DFT results

* rock-salt thulium arsenide (Fm-3m, #225): AM05 lattice constant a 5.657 Å [experiment: a = 5.719 Å (NaCl structure)]
* triclinic Na2Be4(B2O5)(BO3)2 (P1, #1): r2SCAN+rVV10 lattice constant a 8.825 Å, cell length b 12.637 Å, unit-cell edge length c 15.195 Å, α 90.00 °, unit cell parameter beta 89.99 °, γ 69.46 °
* orthorhombic PtSi (Pnma): r2SCAN-L lattice constant a 5.687 Å, cell length b 3.617 Å, unit-cell edge length c 5.987 Å [experiment: a = 5.595, b = 3.603, c = 5.932 Å (diffraction, on the paper's own axes)]
* trigonal cesium bismuth bromide (Cs3Bi2Br9) (P-3m1, #164): GGA-PBE lattice constant a 8.208 Å, unit-cell edge length c 10.120 Å [experiment: a = 7.985 Å (layered vacancy-ordered triple perovskite, powder XRD)]
* tetragonal uranium diarsenide (UAs2) (P4/nmm, #129): HSE06+D3 lattice constant a 3.920 Å, unit-cell edge length c 8.125 Å [experiment: a = 3.954, c = 8.116 Å (Cu2Sb type (C38), X-ray powder diffraction)]
* alpha-tungsten carbide: GGA-PBE lattice constant a 2.922 Å, unit-cell edge length c 2.847 Å [experiment: a = 2.906, c = 2.837 Å (X-ray diffraction)]
* rhombohedral KAl3(SO4)2(OH)6 (R-3m, #166): vdW-DF3-opt2 lattice constant a 7.010 Å, unit-cell edge length c 17.072 Å [experiment: a = 6.981, c = 17.331 Å (alunite)]
* ilmenite-type cobalt titanate: optB86b-vdW lattice constant a 5.025 Å, unit-cell edge length c 13.883 Å [experiment: a = 5.052, c = 13.939 Å (diffraction)]
* orthorhombic SmBiW2O9 (Pnma, #62): PBE0 lattice constant a 32.526 Å, cell length b 5.673 Å, unit-cell edge length c 3.999 Å [experiment: a = 32.38, b = 5.664, c = 3.996 Å (293 K, diffraction, on the paper's own axes)]
* K3YF6 (P21/c): GGA-PBE lattice constant a 6.401 Å, cell length b 6.644 Å, unit-cell edge length c 11.113 Å, unit cell parameter beta 124.39 ° [experiment: a = 6.338, b = 6.543 Å (single crystal, single-crystal X-ray diffraction, on the paper's own axes)]
* tungsten (W): revPBE lattice constant a 3.193 Å [experiment: a = 3.165 Å (powder, X-ray diffraction standard value)]
* rock-salt strontium sulfide: B3LYP lattice constant a 6.106 Å [experiment: a = 6.02 Å (298 K)]
* layered perovskite strontium orthotitanate: RPBE lattice constant a 3.961 Å, unit-cell edge length c 12.774 Å [experiment: a = 3.886, c = 12.597 Å (K2NiF4 type)]
* rhombohedral LuCo3 (R-3m, #166): GGA-PBE lattice constant a 4.931 Å, unit-cell edge length c 24.054 Å [experiment: a = 4.955, c = 24.101 Å (PuNi3 type, X-ray diffraction)]
* Cu3Au-type Pd3Sn: vdW-DF3-opt2 lattice constant a 4.005 Å [experiment: a = 3.968 Å (297 K, X-ray diffraction)]
* kagome-staircase nickel orthovanadate: MS2 lattice constant a 5.874 Å, cell length b 11.366 Å, unit-cell edge length c 8.191 Å [experiment: a = 5.936, b = 11.42, c = 8.24 Å (diffraction, on the paper's own axes)]
* orthorhombic Mg2GeSe4 (Pnma, #62): HSEsol lattice constant a 13.386 Å, cell length b 7.790 Å, unit-cell edge length c 6.284 Å
* cubic perovskite thallium manganese chloride: B3LYP lattice constant a 5.127 Å [experiment: a = 5.025 Å (G0, cubic perovskite, 297 K)]
* CsCl-type LaAg (Pm-3m): LDA lattice constant a 3.706 Å [experiment: a = 3.79 Å (CsCl type)]
* foordite (tin niobate): r²SCAN lattice constant a 17.175 Å, cell length b 4.894 Å, unit-cell edge length c 5.587 Å, unit cell parameter beta 91.39 ° [experiment: SnNb2O6 (C2/c): a = 17.12 Å (film, 20 nm, X-ray diffraction, on the paper's own axes)]
* PbBiO2Cl (Cmcm): HSE lattice constant a 5.649 Å, cell length b 12.601 Å, unit-cell edge length c 5.582 Å [experiment: a = 5.627, b = 12.425, c = 5.575 Å (diffraction, on the paper's own axes)]
* LaTe3 (Cmcm): vdW-DF3-opt2 lattice constant a 4.407 Å, cell length b 26.253 Å, unit-cell edge length c 4.408 Å [experiment: a = 4.405, c = 4.42 Å (on the paper's own axes)]
* LBO (lithium triborate): optB88-vdW lattice constant a 8.385 Å, cell length b 7.372 Å, unit-cell edge length c 5.221 Å [experiment: a = 8.446, b = 7.375, c = 5.175 Å (223 K, diffraction, on the paper's own axes)]
* orthorhombic ordered GaSn0.5Ge0.5S3 (Fdd2, #43): PBE0 lattice constant a 7.241 Å, cell length b 45.620 Å, unit-cell edge length c 11.980 Å [experiment: a = 7.229, b = 45.366, c = 11.607 Å (298 K, diffraction, on the paper's own axes)]
* alpha-zirconium (P63/mmc, #194): revPBE+D3 lattice constant a 3.165 Å, unit-cell edge length c 5.090 Å [experiment: a = 3.23, c = 5.15 Å (α, hcp, phase stable below 840 C)]
* tetragonal Ba2Cu3O4Cl2 (I4/mmm, #139): B3LYP lattice constant a 5.553 Å, unit-cell edge length c 14.593 Å [experiment: a = 5.517, c = 13.808 Å (diffraction)]
* orthorhombic Sr2Si5N8 (Pmn21, #31): PBE0 lattice constant a 5.700 Å, cell length b 6.827 Å, unit-cell edge length c 9.324 Å
* perovskite potassium zinc fluoride (Pm-3m, #221): PBE+D3 lattice constant a 4.096 Å [experiment: a = 4.06 Å (perovskite, cubic perovskite cell)]
* orthorhombic osmium sesquisilicide (Os2Si3) (Pbcn, #60): r2SCAN0 lattice constant a 11.101 Å, cell length b 8.898 Å, unit-cell edge length c 5.552 Å [experiment: a = 11.094, b = 8.927, c = 5.551 Å (diffraction, on the paper's own axes)]
* ThSi2-type BaGe2 (I41/amd): HSE lattice constant a 4.780 Å, unit-cell edge length c 14.714 Å [experiment: a = 4.769, c = 14.737 Å]
* pyrite-type manganese disulfide: GGA-PBEsol lattice constant a 5.440 Å [experiment: a = 6.1 Å (pyrite, 294 K)]
* wurtzite-stannite copper zinc silicon sulfide: HSEsol lattice constant a 7.280 Å, cell length b 6.392 Å, unit-cell edge length c 6.087 Å [experiment: a = 7.437, b = 6.4, c = 6.139 Å (296 K, diffraction, on the paper's own axes)]